Simulation summary

Calculations on a (111)-oriented surface of fcc Co (10.1 Å thin film) with PBE yield an electron work function of 5.00 eV. In the lab, Co (fcc, Fm-3m) shows a work function of 5 eV.
With PBE, we obtain for a (111)-oriented surface of fcc Ag (16.4 Å thin film) an electron work function of 4.43 eV. Measurements on it find a work function of 4.56 eV ((111) face).